compound  symmetry  system  functional  remark  result  measured
tetragonal MoO₂  -  -  DFT (PBEsol)  -  ρ 6.295 g/cm3; mean NN distance 1.992 Å; length of lattice vector a 4.620 Å; unit-cell parameter c 3.163 Å; average nearest-neighbor distance at the 6-coordinate Mo site 2.018 Å  a = 4.847, c = 2.814 Å (diffraction); MoO2 (rutile-type): density 6.47 g/cm³
CuAu-I ordered GaInAs₂  P4̄m2  -  revPBE  -  calculated band gap Eg 0.0 eV  Ga0.5In0.5As (alloy): band gap 0.8 eV (polycrystal, 100 K, direct, n = 5e16 to 2.5e18 cm-3, photoconductivity)
AlRuBi₂O₆  P4/mmm  -  optB88-vdW  -  DOS within ~0.2 eV of EF 0.370 states/eV per atom  -
HgCaC₂O₆  R3̄  -  DFT (r2SCAN)  -  volume per atom 12 A^3/atom  -
PbSnMgBr₆  P312  at 4 GPa  CHGNet 0.3.0 (machine-learned potential)  doubtful: it relaxed to a cell whose proportions differ from the given one's by over 8%  volume per atom 29 A^3/atom  -
W3GePb5  Fmm2  -  DFT (PBE)  -  volume per atom 22 A^3/atom  -
CuIrGe₂  Pnnm  -  DFT (r2SCAN)  doubtful: it includes the strain energy of another functional's geometry  formation energy -0.2 eV per atom  -
BiSb3Te6  -  sheet  HSE06@PBE  -  calculated band gap Eg 1.1 eV  -
Cu₃Ni₂  C2/m  under biaxial strain of -4.5% in the (001) plane  DFT (r2SCAN)  -  length of lattice vector a 7.497 Å; lattice parameter b 3.383 Å; unit-cell parameter c 5.519 Å; ρ 9.670 g/cm3; mean NN distance 2.386 Å; minimum distance from Cu to its nearest neighbors 2.393 Å  -
Sn₂Zn₂P₃As  C2  -  GLLB-SC  -  calculated band gap Eg 1.3 eV  -
TiHfO₄  Pmmm  under biaxial strain of +1% in the (001) plane  DFT (r2SCAN)  -  length of lattice vector a 3.129 Å; lattice parameter b 6.716 Å; unit-cell parameter c 6.660 Å; ρ 6.890 g/cm3; mean NN distance 2.013 Å; minimum distance from Ti to its nearest neighbors 1.989 Å  unstrained TiHfO4 (Pbcn): density 7.21 g/cm³
Ge₂Bi₂Te₅  Cm  uniaxially strained by -1% along [010]  HSE06@PBE  -  calculated Eg (direct) 0.604 eV  -
SnSi₃O₈  R3m  -  DFT (PBEsol)  doubtful: it includes the strain energy of another functional's geometry  formation energy -2.3 eV per atom  -
PdScC₂  P4/nmm  -  PET-OMat-S (machine-learned potential)  -  formation energy -0.1 eV per atom  -
AlGaAs₂  Cm  under biaxial strain of +0.8% in the (100) plane  DFT (PBEsol)  -  d_max from Al to its first coordination shell 2.471 Å; perpendicular strain ε⊥ along the (100) normal -0.361 %  -
VAsO₅  P1̄  under biaxial strain of +3% in the (001) plane  GLLB-SC  doubtful  mh* (harmonic average over directions) 8.414 mₑ  -
InSc₄N₅  R3̄m  uniaxially strained by -1% along [112̄0]  DFT-LDA  -  calculated band gap Eg 0.2 eV  -
Cd₄SeTe₃  Cm  under biaxial strain of -2.4% in the (100) plane  mBJ  -  calculated Eg (direct) 1.502 eV  -
SiGe₂N₄  P2₁/m  under biaxial strain of +2% in the (010) plane  DFT (PBEsol)  -  average electron effective mass 0.32 mₑ  -
BiLiBr₄  -  nanosheet, isotropic in-plane strain of +0.5%  DFT (PBEsol)  -  mean NN distance 2.786 Å; out-of-plane distance between the outermost atoms 3.339 Å; minimum distance from Bi to its nearest neighbors 2.821 Å; d_max from Bi to its first coordination shell 2.889 Å  -
PbSn₂Si  R3m  -  DFT (PBE)  -  DOS within ~0.2 eV of EF 0.123 states/eV per atom  -
Zr₃O  R32  -3% uniaxial deformation along [112̄0], cell otherwise fixed  DFT-LDA  -  DOS within ~0.4 eV of EF 0.630 states/eV per atom; E_strain 11.58 meV per atom; uniaxial stress (+ tensile, − compressive) -7.246 GPa  -
ZnMgO₂  Pm  under biaxial strain of -1% in the (010) plane  DFT (PBE)  -  calculated band gap Eg 1.7 eV  ZnMgO2 (alloy, P63mc): band gap 4.5 eV (film)
GaAl₃P₄  P4̄3m  under biaxial strain of +1.6% in the (111) plane  GFN1-xTB (tight binding)  -  volume per atom 22 A^3/atom  -